Computed values

[HSE06] ZrMn2O6 [P-31m] (remark: not the ground state): heat of formation = -2.29 eV atom⁻¹
[rSCAN] Sr4Pd3PtAs4 [C2]: electronic DOS in a window of about ±0.4 eV centered on the Fermi energy = 0.415 states/eV per atom
[MS-PBEl] AgCuBi [I4mm]: mean atomic volume = 19.6 A^3/atom
[HISS] ordered In0.25Ga0.5Al0.25Sb [R3m]: theoretical direct band gap = 0.823 eV
[WC] Hg2SiS4 [I-4] (remark: doubtful: it includes the strain energy of another functional's geometry): heat of formation = -0.41 eV atom⁻¹
[TM] Ti4ZrN4 [I4/m] (remark: doubtful: it includes the strain energy of another functional's geometry): heat of formation = -1.69 eV atom⁻¹
[optB88-vdW] NaICl2 [P63/mmc]: mean atomic volume = 32.2 A^3/atom
[r2SCAN+D3(BJ)] silver tetrachloroaurate [C2/c], (001) plane strained biaxially by +2%: mean atomic volume = 24.6 A^3/atom [observed: unstrained AgAuCl4 (C2/c): volume = 24.88 Å³/atom (diffraction)]
[GW (G0W0@PBE)] half-Heusler titanium cobalt antimonide [F-43m], under biaxial strain of +1.5% in the (001) plane, other dimensions fixed: theoretical direct band gap = 1.982 eV
[HSE06] LaMgGa2Al [I-4m2]: theoretical band gap = 0.00 eV
[GGA-PBEsol] ordered Sr0.5Ca0.5RhGe [P4mm]: lowest zone-centre optic mode frequency (negative when imaginary) = 111.5 cm^-1, phonon-limited basal-plane resistivity at room temperature = 39.16 μΩ cm, phonon contribution to the c-axis resistivity at room temperature = 31.49 μΩ cm, dimensionless electron–phonon coupling λel-ph = 0.435, electronic mean free path ℓ at room temperature = 5.200 nm
[MACE-MPA-0 (machine-learned potential)] HfIr2Si2 [I4/mmm]: bulk modulus K = 249 GPa
[LDA+SOC] Hf2RuNi [P4/mmm], on the lattice of Hf2RuRh: theoretical band gap = 0.00 eV
[LDA] half-Heusler yttrium platinum antimonide: theoretical band gap = 0.51 eV [observed: band gap = 0.16 eV (high-temperature resistivity)]
[HSE06+D3(BJ)] SbO [P-3m1] (remark: without LO-TO splitting): top zone-centre optical mode = 388 cm^-1
[r²SCAN] Sr3CaAu4As4 [C2/m]: highest Γ-point phonon frequency of the simulation cell = 201.0 cm^-1
[GGA-PBEsol] Ag3InCu2Sn2 [Amm2]: heat of formation = 0.07 eV atom⁻¹
[rVV10] ordered TiMoS2.5Se1.5 [P3m1], +2.25% shear, axes [11-20] and [1-100] (remark: without LO-TO splitting): top zone-centre optical mode = 413 cm^-1
[PBEsol+D3] KRbNaInF6 [F-43m]: Debye characteristic temperature from elastic data = 335.9 K
[PET-OMat-S (machine-learned potential)] Ni3Sn4 [C2/m], at 20 gigapascals: lowest zone-centre optic mode frequency (negative when imaginary) = 109.5 cm^-1
[GAM] sodium aluminum hydride [Cmcm]: Hill-averaged shear modulus GH = 7.04 GPa, Hill Young's modulus EH = 17.93 GPa, Poisson's ratio from the Hill-averaged bulk and shear moduli = 0.274, vL (polycrystal) = 4.643 km s⁻¹, vt (polycrystal) = 2.589 km s⁻¹
[GGA-PBEsol] ZrPt7 [Fm-3m]: mean atomic volume = 15.5 A^3/atom
[GGA-PBEsol] Rb4OSe [P4/mmm]: mean atomic volume = 33.1 A^3/atom
[AM05] Ti2Ni3Al [P4/mmm]: heat of formation = -0.47 eV atom⁻¹
[GFN1-xTB (tight binding)] ordered Si0.5Ge0.5 [P-3m1], (0001) plane strained biaxially by -1.5%: mean atomic volume = 22.6 A^3/atom
[r²SCAN] ZnNi [R-3m]: electronic DOS in a window of about ±0.2 eV centered on the Fermi energy = 0.680 states/eV per atom, direction-averaged ωp = 4.801 eV, basal-plane Drude plasma energy ħω_p = 4.046 eV, Drude ħω_p (c-axis component) = 6.033 eV, mean ρ0 × λ over crystal directions = 9.040 10⁻¹⁶ Ω m², ρ0λ within the basal plane = 12.08 10⁻¹⁶ Ω m²
[PET-OMAD-S (machine-learned potential)] ordered In0.5Al0.5P0.75As0.25 [R3m], (0001) plane strained biaxially by -1.5% (remark: without LO-TO splitting): top zone-centre optical mode = 429 cm^-1
[r²SCAN] Sc4Ir2Cu [R-3m]: heat of formation = -0.81 eV atom⁻¹
[r²SCAN] MgLaPt2P2 [P-3m1] (remark: without LO-TO splitting): top zone-centre optical mode = 317 cm^-1
[PET-OMat-S (machine-learned potential)] TiBiTe2 [P-6m2]: C44 = 18.87 GPa, Poisson's ratio from the Hill-averaged bulk and shear moduli = 0.280
[r²SCAN] molybdenum(VI) oxide [P6_3]: lowest zone-centre optic mode frequency (negative when imaginary) = 155.4 cm^-1, average ε∞ = 5.641, mean long-wavelength refractive index = 2.375 [observed: MoO3 (Pnma): electronic permittivity = 5.31, refractive index = 2.3]
[r²SCAN] RbCdP [P4/nmm]: heat of formation = -0.45 eV atom⁻¹